DFT results

* GeSe, sheet, +0.8% biaxial strain in its plane: PW91 ionization energy 4.69 eV
* TiNbCN (space group Cm), +1.5% biaxial strain in the (001) plane: r²SCAN volume 10.7 Å³/atom
* Ga2 Pt2 Sr1 Ti1 (space group Imm2), at 1 GPa: GGA-PBE density of states within about 0.2 eV of the Fermi level 0.696 states/eV per atom
* Cs1 I1 (space group P6₃/mmc), at 1 GPa: GGA-PBE bulk modulus 13 GPa; vs experiment: Cs1 I1 (Pm-3m) at ambient pressure: bulk modulus 12.4 GPa (single crystal, 295 K, from single-crystal elastic constants)
* 2H-CuAlO₂ (space group P6₃/mmc), -1.2% biaxial strain in the (0001) plane: r²SCAN (remark: without LO-TO splitting) highest zone-center phonon frequency 878 cm-1; vs experiment: unstrained CuAlO2 (rhombohedral delafossite, R-3m): highest zone-centre phonon 767.2 cm⁻¹ (Raman spectroscopy)
* CdSnN2 (space group P3m1), at 3 GPa: GGA-PBEsol volume 15.8 Å³/atom
* AuPb2Sn2 (space group Ccc2): MACE-MPA-0 (machine-learned potential) lowest optical phonon at the zone centre (negative if imaginary) 14.73 cm⁻¹
* CdMg4STe4 (space group Imm2): GGA-PBE density 3.874 g/cm³, mean distance to the nearest neighbour 2.685 Å, lattice constant a 4.510 Å, lattice constant b 22.60 Å, lattice constant c 6.327 Å, mean distance from the Mg site to its 4 nearest neighbours 2.763 Å
* Sb2 Te3, atomically thin sheet: PBE+D3(BJ) electron affinity 4.14 eV
* CoNi3Ge2Si2 (space group Pm): r²SCAN shortest distance from Co to its first shell of neighbours 2.236 Å, longest distance from Co to its first shell of neighbours 2.833 Å
* Cd2 S3 Se1 Sn2 (space group Pm), on the lattice of Pb2Sn2S3Se: GGA-PBEsol calculated band gap 0.44 eV
* ordered Hf₀.₅Ti₀.₅N (space group P4/mmm): r²SCAN density of states within about 0.2 eV of the Fermi level 0.399 states/eV per atom, mean Fermi velocity 7.591 10⁵ m/s, shear modulus (Hill average) 183.9 GPa, Young's modulus (Hill average) 455.1 GPa, elastic constant C11 530.6 GPa, elastic constant C12 212.7 GPa
* fcc Ag: DFT-LDA volume 16.0 Å³/atom; vs experiment: volume 17.06 Å³/atom (diffraction)
* Mg6 Se8 Sn1 Zn1 (space group C2/m), -1% biaxial strain in the (001) plane: MACE-MPA-0 (machine-learned potential) energy relative to the unstrained cell 1.584 meV/atom, mean in-plane stress, positive in tension -1.189 GPa
* Mo1 N2 Ta1 (space group P3̄m1): AM05 density of states within about 0.2 eV of the Fermi level 0.382 states/eV per atom
* Fe9 Pd2 Pt1 (space group P4/mmm): EAM (force field) elastic constant C44 82.13 GPa, Poisson's ratio (Hill average) 0.367
* Cr1 Hf1 N3 Ti1 (space group I4mm), +6.75% shear strain between [110] and [001]: GGA-PBEsol mean distance to the nearest neighbour 2.039 Å, shortest distance from N to its first shell of neighbours 1.960 Å, longest distance from N to its first shell of neighbours 2.293 Å
* α-Si₃N₄: GGA-PBEsol density 3.160 g/cm³, mean distance to the nearest neighbour 1.732 Å, lattice constant a 7.774 Å, lattice constant c 5.635 Å, mean distance from the Si site to its 4 nearest neighbours 1.740 Å; vs experiment: density 3.18 g/cm³ (α hexagonal, theoretical density), a = 7.75, c = 5.62 Å (α)
* LuSiGeNbO8 (space group I-4m2), at 8 GPa: GGA-PBE volume 11.2 Å³/atom
* N2 Si1 Zn1 (space group R3̄m): GGA-PBE bulk modulus 230 GPa
* Al1 N4 Sc2 Y1 (space group I4̄m2): LAK calculated band gap 1.04 eV
* Al2 As3 Ga1 (space group Imm2): r²SCAN calculated band gap 1.79 eV
* ordered Mg₀.₅Zn₀.₅O (space group Cm): HSE (remark: doubtful: it includes the strain energy of another functional's geometry) energy relative to the Cm order with 56% unlike pairs 0.682 meV/atom
* ordered Cd₀.₆Zn₀.₄Se (space group R3m): r²SCAN hole mass (harmonic mean over directions) 0.285 m_e